First-principles data

Compound & Space group & Functional & Average volume per atom [A^3/atom] & expt. \\
\hline
B2 ScRh & Pm-3m & optB88-vdW & 16.6 & volume 16.45 Å³/atom (diffraction) \\
monoclinic KClO3 & P21/m & rev-vdW-DF2 & 17.1 & volume 17.05 Å³/atom (diffraction) \\
Bi$_2$Ge$_3$O$_9$ & P6$_3$/m, hexagonal & rVV10 & 15.4 & volume 14.86 Å³/atom (diffraction) \\
211 MAX phase AlTa$_2$C & - & PBEsol, at 300 K with vibrations, on the crystal relaxed again in that & 14.2 & - \\
Zr2Co & I4/mcm & vdW-DF2 & 19.6 & volume 18.62 Å³/atom (diffraction) \\
LaCu2 & P6/mmm & r2SCAN+D3 & 20.1 & volume 20.76 Å³/atom (diffraction) \\
NiMn & P4/mmm, tetragonal & rVV10 & 11.7 & volume 11.89 Å³/atom (diffraction) \\
triclinic copper tungstate & - & PBE0 & 11.4 & volume 11.02 Å³/atom (diffraction) \\
Pt$_3$Ho & Pm$\bar{3}$m, cubic & r2SCAN meta-GGA & 17.0 & volume 16.78 Å³/atom (diffraction) \\
B20 RuGe & - & PBE0 & 14.1 & - \\
WCl4 & C2/m & BLYP & 63.6 & - \\
A15 Cr3Ga & Pm-3n & r2SCANh & 15.1 & volume 12.58 Å³/atom (diffraction) \\